Formula	Space group	Case	Theory	Remark	Calculated E_gap [eV]	measured
monoclinic C2N4O4Te3	C2/c	+3% [100] uniaxial strain, lateral dimensions fixed	r2SCAN+D3(BJ)	-	0.7	-
IrTaO4	P2/c	-	HISS	-	2.8	-
orthorhombic V4CoNi3Si4	Pmm2	pressure: 8 GPa	PBEsol	-	0.0	-
cubic silicon tetrahydride	I-43m	-	LDA	-	5.5	-
rhombohedral Ga2AlB2As5	R3m	R3m chemical order, 20% hetero-pairs	MGGAC	-	1.0	-
tetragonal ordered NiGe0.5Si0.5	P4/nmm	-	TASK	-	0.0	-
trigonal SnB2O3F2	P31m	-	WC	-	4.5	band gap = 5.1 eV (powder, UV-vis reflectance)
rhombohedral HfSeBr2	R3m	-	LDA	doubtful: it relaxed to a cell whose proportions differ from the given one's by over 8%	1.7	-